Compound & Space group & Case & Theory & Remark & Result & observed \\
\hline
Zr4MoPd & P4/mmm & - & PBEsol & - & calculated band gap E$_g$ 0.0 eV & - \\
Ga$_3$AlPAs$_3$ & Pmm2 & -3% biaxial strain in the (001) plane & PBEsol & without LO-TO splitting & highest Γ-point phonon frequency 431 cm⁻¹ & - \\
HfPdGa & P$\bar{6}$m2 & - & LDA & - & D(E) averaged from about 0.4 eV below to about 0.4 eV above E$_F$ 0.631 states/eV per atom & - \\
ordered Mg$_{0.5}$Zn$_{0.5}$O & P$\bar{4}$m2 & +2% uniaxial strain along [001] & PBEsol & - & calculated minimum vertical band gap 1.882 eV & Mg0.5Zn0.5O (alloy, P63mc): band gap 4.5 eV (film) \\
Ag$_2$GaBSSe$_3$ & P1 & - & r²SCAN+D3(BJ)-ATM & - & calculated band gap E$_g$ 1.6 eV & - \\
InGa$_4$Al$_2$Sb$_7$ & R3m & - & PET-OMat-S (machine-learned potential) & - & bulk modulus 43 GPa & - \\
NaZnAs & P-6m2 & - & r2SCAN & - & heat of formation -0.5 eV/atom & - \\
cubic Na$_3$Sb & - & +2.25% biaxial strain in the (001) plane & PBEsol & - & elastic strain energy 1.280 meV atom⁻¹; average in-plane normal stress (+ tensile, − compressive) 0.360 GPa & - \\
LaYCu$_2$S$_4$ & P$\bar{3}$m1 & +1.5% biaxial strain in the (11-20) plane & HSE06 & - & calculated band gap E$_g$ 2.9 eV & - \\
ordered Ge$_{0.5}$Si$_{0.5}$O$_2$ & Cmmm & at 6 GPa & PBEsol & without LO-TO splitting & highest Γ-point phonon frequency 908 cm⁻¹ & - \\
InZrPd$_2$ & P4/mmm & - & PBEsol & - & resistivity–mean free path product in the basal plane 13.68 10⁻¹⁶ Ω m²; ρ × λ parallel to the c axis 19.64 10⁻¹⁶ Ω m² & - \\
MgHfF$_6$ & R$\bar{3}$ & - & PBEsol & - & Voigt–Reuss–Hill shear modulus 36.33 GPa; aggregate Young's modulus Y (VRH) 89.73 GPa; stiffness matrix element C11 100.5 GPa; stiffness matrix element C12 18.55 GPa; stiffness matrix element C13 45.29 GPa & - \\
Ti2Te & P63/mmc & - & PBEsol & - & minimum optical phonon frequency ω$_{min}$ at the Γ point (imaginary modes negative) 74.76 cm⁻¹ & - \\
Mn$_2$B & I4/mcm & - & HSE06 & - & minimum optical phonon frequency ω$_{min}$ at the Γ point (imaginary modes negative) -86.44 cm⁻¹ & - \\
Ir$_2$CuAl & P4mm & - & MS-B86bl & - & D(E) averaged from about 0.2 eV below to about 0.2 eV above E$_F$ 0.731 states/eV per atom; average band velocity magnitude at E$_F$ 3.626 10⁵ m/s & - \\
hexagonal diamond Si & P63/mmc & -1% uniaxial strain along [0001] & modified Tersoff (force field) & - & minimum optical phonon frequency ω$_{min}$ at the Γ point (imaginary modes negative) 180.1 cm⁻¹ & - \\
WPd$_3$ & Fmmm & - & PBEsol & - & cell volume per atom 15 Å^3/atom & - \\
MgCdZn$_4$Se$_2$Te$_4$ & C222 & - & vdW-DF3-opt2 & - & heat of formation -0.5 eV/atom & - \\
ordered MgSe$_{0.5}$Te$_{0.5}$ & R$\bar{3}$m & - & PBEsol & - & Debye temperature (elastic) 331.3 K & - \\
Cd$_2$Mg$_2$SeTe$_3$ & P3m1 & - & r2SCAN & - & heat of formation -0.9 eV/atom & - \\
AgGaCl$_3$Br & P1 & +2% uniaxial strain along [100], other dimensions held & HSE06 & - & calculated minimum vertical band gap 4.750 eV & - \\
CdIn$_2$SeTe$_3$ & P1 & - & PBEsol & - & polycrystalline transverse sound velocity 1.569 km s⁻¹; Debye temperature (elastic) 162.1 K & - \\
Sr$_6$AlFeO$_2$ & Fm$\bar{3}$m & -0.5% uniaxial strain along [111] & LDA & - & D(E) averaged from about 0.2 eV below to about 0.2 eV above E$_F$ 1.242 states/eV per atom; spin polarization around the Fermi energy -53.75 %; largest single-site spin moment (m$_{max}$) 2.781 Bohr magnetons & - \\
rhombohedral Sb & R$\bar{3}$m & +0.5% biaxial strain in the (11-20) plane & r2SCAN & - & elastic strain energy 0.331 meV atom⁻¹; average in-plane normal stress (+ tensile, − compressive) 0.330 GPa & - \\
NaLiZnSiSe4 & Pc & - & r2SCAN & - & heat of formation -0.9 eV/atom & - \\
Y$_2$InS & R$\bar{3}$m & - & PET-OMat-S (machine-learned potential) & - & minimum optical phonon frequency ω$_{min}$ at the Γ point (imaginary modes negative) 95.07 cm⁻¹ & - \\
NbMoS$_3$Se & P3m1 & - & rVV10 & without LO-TO splitting & highest Γ-point phonon frequency 397 cm⁻¹ & - \\
BeZnTe$_2$ & P$\bar{4}$m2 & - & r²SCAN+D3(BJ)-ATM & - & average electronic part of the relative permittivity 7.358; static refractive index n(0) averaged over directions 2.712; extraordinary minus ordinary refractive index 0.016 & - \\
HfZrCoNi & Amm2 & +1% biaxial strain in the (001) plane & r2SCAN & without LO-TO splitting & highest Γ-point phonon frequency 217 cm⁻¹ & - \\
LuAgF4 & P4/mmm & - & PET-MAD-S 1.6 (machine-learned potential) & - & minimum optical phonon frequency ω$_{min}$ at the Γ point (imaginary modes negative) 92.67 cm⁻¹ & - \\
HgZn4SSe4 & R3m & - & r2SCAN & - & volumetric mass density 5.773 g/cm3; ⟨d$_{NN}$⟩ 2.438 Å; unit-cell parameter a 4.023 Å; cell length c 49.87 Å; Hg-site bond length averaged over the 4 nearest neighbours 2.622 Å & - \\
FeS & P4/nmm & +2% uniaxial strain along [100] & LDA & without LO-TO splitting & highest Γ-point phonon frequency 438 cm⁻¹ & - \\